Calculated properties

Y3Ni4As4 (Immm) was studied in WC, where its density of states within about 0.4 eV of the Fermi level equals 0.535 states/eV per atom. As4Ga3In4P3 (R3m) (at 4.5 GPa) was studied in revPBE0, where its calculated band gap equals 1.73 eV. NaLaIn2I6 (R3) was studied in PET-OMat-S (machine-learned potential), where its volume equals 46.8 Å³/atom. Within MACE-MPA-0 (machine-learned potential), AlTiW6 (P4/mmm) is found to have a volume of 15.8 Å³/atom. Within r2SCAN+SOC, Ag2LaY3 (P4/mmm) (+3.6% uniaxial strain along [110]) is found to have a volume of 28.2 Å³/atom. AsRu3 (Pm-3n) was studied in LDA, where its density of states within about 0.2 eV of the Fermi level equals 1.673 states/eV per atom. Within PBEsol+DMFT, Mn2Cu9Sb (P4/mmm) is found to have a largest lasting moment of a d shell in the paramagnet of 3.597 μB and a largest instantaneous moment of a d shell of 3.712 μB. CsAlAsH (P3m1) (+0.8% biaxial strain in the (0001) plane) was studied in HSE06, where its mean electron effective mass equals 0.19 m_e. LiS (P63/mmc) was studied in PBEsol, where its formation energy equals -0.97 eV/atom. O6Pb2TiZr (Pmm2) (-0.75% biaxial strain in the (001) plane) was studied in MACE-MPA-0 (machine-learned potential) (remark: doubtful: it relaxed to a cell whose proportions differ from the given one's by over 8%), where its volume equals 14.9 Å³/atom. GaNiSe2 (P-4m2) (at 3 GPa) was studied in r2SCAN, where its volume equals 20.1 Å³/atom. Within PBEsol, Ag4BiNi4 (I4/mmm) (on the lattice of Ag4Cd4Bi) is found to have a density of states within about 0.2 eV of the Fermi level of 1.184 states/eV per atom, a spin polarisation near the Fermi level of -63.01 % and a largest spin moment on one atom of 0.649 μB. Co2FeIn2Ir2Mn (P-4m2) (P-4m2 order with 100% unlike pairs) was studied in PBEsol+DMFT, where its largest lasting moment of a d shell in the paramagnet equals 3.815 μB and its largest instantaneous moment of a d shell equals 3.941 μB. Co5NbTi4 (P4/mmm) (at 16 GPa) was studied in PBEsol (remark: doubtful), where its net magnetic moment equals 0.15 μB/atom. Au6CoMnPt (Cm) was studied in SevenNet-0 (machine-learned potential), where its lowest optical phonon at the zone centre (negative if imaginary) equals 27.12 cm⁻¹. Ge4PdRu7 (P-3m1) was studied in r2SCAN, where its density of states within about 0.4 eV of the Fermi level equals 0.621 states/eV per atom, its spin polarisation near the Fermi level equals -12.29 % and its largest spin moment on one atom equals 1.319 μB. In3S4 (P-43m) was studied in HSE12s, where its volume equals 28.1 Å³/atom. Experiment gives In3S4 (Fd-3m) a volume of 22.02 Å³/atom (diffraction). Co4Ta5W (P4/mmm) (at 3 GPa) was studied in r2SCAN, where its volume equals 14.4 Å³/atom. MgLa2HfO6 (R-3) was studied in GW (G₀W₀@HSE06), where its calculated band gap equals 7.05 eV. Rh4S3Sb4Se (R3) (+3% biaxial strain in the (0001) plane) was studied in SevenNet-l3i5 (machine-learned potential), where its energy relative to the unstrained cell equals 14.03 meV/atom and its mean in-plane stress, positive in tension equals 3.789 GPa. AlAsBa2Sn (P21/m) (on the lattice of Ba2GaSnAs) was studied in r2SCAN, where its mean distance to the nearest neighbour equals 2.772 Å and its mean distance from the Al site to its first shell of neighbours equals 2.370 Å. Within r2SCAN+D3(BJ), HfS2Te4Zr2 (Cm) (-2.4% biaxial strain in the (001) plane) is found to have a longest distance from Zr to its first shell of neighbours of 2.897 Å and a strain normal to the (001) plane of 1.365 %. Within rVV10, C5H11NO2 (P21/c) (at 6 GPa) is found to have a lowest optical phonon at the zone centre (negative if imaginary) of 39.11 cm⁻¹. Ag2CoI4 (P-42m) (spins parallel) was studied in rVV10, where its volume equals 36.5 Å³/atom. NPuTe (P4/nmm) was studied in rVV10, where its volume equals 20.5 Å³/atom. Within LDA, Bi4Se3Te3 (R3m) (+2.4% uniaxial strain along [11-20]) is found to have a calculated smallest direct gap of 0.208 eV. Within MACE-MPA-0 (machine-learned potential), Ta4Fe3 (P6/mmm) is found to have a formation energy of -0.15 eV/atom. Within optPBE-vdW, NbSi4Ta5 (P4/m) is found to have a calculated band gap of 0.00 eV. Within PBEsol, CuO5Sr4 (I4/m) is found to have a largest spin moment on one atom of 0.536 μB. ClHoO4Sb2 (P4/mmm) was studied in r2SCAN, where its largest spin moment on one atom equals 3.933 μB. SbTa (P213) was studied in r2SCAN-L, where its volume equals 20.0 Å³/atom. Cd3Hg2SSe4 (R3m) was studied in HSE06, where its volume equals 28.5 Å³/atom.